MgTiO2 (P63/mmc) / r²SCAN / density ρ 4.63 g cm⁻³ / decomposition energy (negative if stable) 53 meV per atom / cohesive energy per atom 5.85 eV per atom
Tl3IBr2 (P4/mmm) / HSE / calculated Eg 2.42 eV
Hg in Al11Ga21In4N36 / HSE06 with charge correction, and PBE+U band edges corrected to HSE06 / PL emission energy 2.14 eV
Pt/Ru(0001), 180 °C, 10000 Pa / RPBE (remark: counted from water less hydrogen) / ΔE_O 2.26 eV
Ag3ICl2 (Cmcm) / GGA-PBEsol / density ρ 6.35 g cm⁻³
HfSi2PoO8 (C2/m) / r²SCAN / enthalpy of formation -2.62 eV per atom
lead metagermanate (PbGeO3) (R-3) / vdW-DF3-opt2 / enthalpy of formation -1.61 eV per atom
KAu4Sn2 (I4/mcm) / GGA-PBE / magnetic moment 0.00 μ_B/atom
DyPdTl (P-62m) / r²SCAN / mean atomic volume 21.9 Å³/atom [experiment: volume = 21.39 Å³/atom (diffraction)]
LiBeN (P21/c) / r²SCAN / density ρ 2.10 g cm⁻³ / decomposition energy (negative if stable) 46 meV per atom / cohesive energy per atom 4.34 eV per atom
Ra2RuH6 (P63mc) / r²SCAN+rVV10 / calculated min. direct gap 2.36 eV
iridium ditelluride (IrTe2) (P-1) / r²SCAN / mean atomic volume 25.4 Å³/atom [experiment: IrTe2 (C2): volume = 23.77 Å³/atom (100 K, diffraction)]
Ti(NMe2)4, 180 °C / PBE-D3 / surface reaction energy on oxide -0.97 eV / log10 of the selectivity ratio in favor of oxide 3.73 / base-10 logarithm of the coverage fraction on the slower surface -2.20
YHf4Bi (Cmcm) / r²SCAN (remark: the magnetic order is undecided) / largest atom-resolved magnetic moment 0.10 μ_B / magnetic polarization J 0.04 T / unsigned degree of spin polarisation at EF 19 % / E(lowest non-FM order) − E(FM) 2 meV per magnetic atom
LiRu2Ge2 (Amm2) / r²SCAN / density ρ 7.79 g cm⁻³ / cohesive energy per atom 4.53 eV per atom / total density of states (TDOS) at EF 0.374 per eV per atom
Sr2NiTiO6 (Fm-3m) / r²SCAN+U / density ρ 5.62 g cm⁻³
TiN/HfO2 (2.2 nm)/SiO2 (0.7 nm) stack with 1 Al and 2 Zr in the cap plane, 3 vacancies in the oxygen plane, 4 vacancies in the contact plane and 2 O in the second plane / PBEsol rigid separation / ideal work of adhesion 8.31 J/m2
Ba3LaBi3 (R3c), without spin polarization / GGA-PBE / enthalpy of formation -1.01 eV per atom
MgGeTe2 (P-3m1), (10-12) surface plane / r²SCAN+rVV10 / surface formation energy 0.43 J/m2
Mg8Pt4B (Fd-3m), (111) surface plane / RPBE / ΔE_H (RPBE) -0.24 eV / ΔE_ads(CO) at the RPBE level -0.72 eV / DFT-RPBE adsorption energy of atomic hydrogen minus that of CO 0.48 eV
ThUAl4 (F-43m) / r²SCAN / magnetovolume expansion 4.04 % / magnetic deformation ΣM 0.77 %
NaReN2 (R3m) / HSE / calculated Eg 0.79 eV
Pd3Ga4Sn3 (Im-3m) / r²SCAN+rVV10 / density ρ 8.36 g cm⁻³ / decomposition energy (negative if stable) 128 meV per atom / cohesive energy per atom 3.86 eV per atom / total density of states (TDOS) at EF 0.47 per eV per atom
CdInAlTe4 (I-4) / HSE06+D3 / enthalpy of formation -0.47 eV per atom
CsCaAl6Si2 (P4/mmm), (001) surface plane / GGA-PBE / surface formation energy 0.19 J/m2
Chevrel phase CaMo6S8, (01-12) surface plane / r²SCAN / WF 5.18 eV
HfO2: polar orthorhombic HfO2 with 1 Si added, and 1 Hf and 2 O removed, in charge state +2, structure 30d966 / PBEsol / energy relative to the initial configuration -0.53 eV
HfP2S6 (R3), (0001) surface plane / band alignment in G0W0 (on r²SCAN's bands) / G0W0 ionization potential of the most stable surface 7.55 eV / EA (G0W0) 4.36 eV
3C-silicon carbide / GGA-PBEsol / enthalpy of formation -0.26 eV per atom [experiment: formation enthalpy = -64 kJ/mol (3C)]
RbTe2O4Cl (P4/mmm) / r²SCAN+rVV10 / enthalpy of formation -1.22 eV per atom
ilmenite sodium bismuthate(V) (R-3), (0001) surface plane, against: water / HSE06, with the vacuum from r²SCAN / ionization energy (HSE06) 6.90 eV / EA (HSE06) 4.25 eV
SrThPt2 (Pmmn) / r²SCAN+rVV10 / magnetic moment 0.00 μ_B/atom